DFT results

[r²SCAN+rVV10] C26H6F10N2 in P-1: average volume per atom = 11.2 Å3/atom; vs expt.: volume = 11.74 Å³/atom (100 K, diffraction)
[r²SCAN] thorium tellurite in P21/c, monoclinic: average volume per atom = 16.3 Å3/atom
[r²SCAN] IrZnRa2O6 in Fm-3m, cubic: average volume per atom = 13.9 Å3/atom
[r²SCAN] Cr4GaAl in Cmmm: average volume per atom = 13.4 Å3/atom
[r²SCAN] RhNiCo2 in I-4m2, tetragonal: average volume per atom = 11.7 Å3/atom
[r²SCAN] Nb2Mn3Rh in P63/mmc: average volume per atom = 14.9 Å3/atom
[r²SCAN+rVV10] V2TiSe4S2 in P3m1, trigonal: average volume per atom = 20.7 Å3/atom
[r²SCAN] Pt14IrMn in Amm2, orthorhombic: average volume per atom = 15.2 Å3/atom
[r²SCAN+rVV10] USm2NaS6 in R3, rhombohedral: average volume per atom = 25.9 Å3/atom
[r²SCAN] Ag3SrSi in P4/nmm, tetragonal: average volume per atom = 21.7 Å3/atom
[r²SCAN+U] CrLiFr2F6 in P-3m1, trigonal: average volume per atom = 17.9 Å3/atom
[r²SCAN] Li3LaP2 in P-3m1: average volume per atom = 17.9 Å3/atom
[r²SCAN] Ca6Cu2Au in Immm: average volume per atom = 28.6 Å3/atom
[r²SCAN] Nb4GaB in P4/mcc: average volume per atom = 15.4 Å3/atom
[r²SCAN] VBeNaO4 in I-4, tetragonal: average volume per atom = 12.8 Å3/atom
[r²SCAN] Mo2WV5 in Pbam, orthorhombic: average volume per atom = 14.2 Å3/atom
[r²SCAN] IrLaP2 in R-3m, rhombohedral: average volume per atom = 18.7 Å3/atom
[r²SCAN+rVV10] C10H17NO in P-1, triclinic: average volume per atom = 7.7 Å3/atom
[r²SCAN+rVV10] K2GeTe4 in P21/c, monoclinic: average volume per atom = 36.7 Å3/atom; vs expt.: volume = 37.42 Å³/atom (diffraction)
[r²SCAN+U] Cr2FePbF8 in P-1, triclinic: average volume per atom = 14.0 Å3/atom
[r²SCAN] PtMn3 in Pmmn, orthorhombic: average volume per atom = 14.6 Å3/atom; vs expt.: PtMn3 (Pm-3m): volume = 14.08 Å³/atom (diffraction)
[r²SCAN] Ir9Rh2Ni in P4/mmm, tetragonal: average volume per atom = 13.9 Å3/atom
[r²SCAN] NiCo8Y3 in R-3m, rhombohedral: average volume per atom = 14.7 Å3/atom
[r²SCAN] LaMgAu2Zn2 in P-3m1: average volume per atom = 20.5 Å3/atom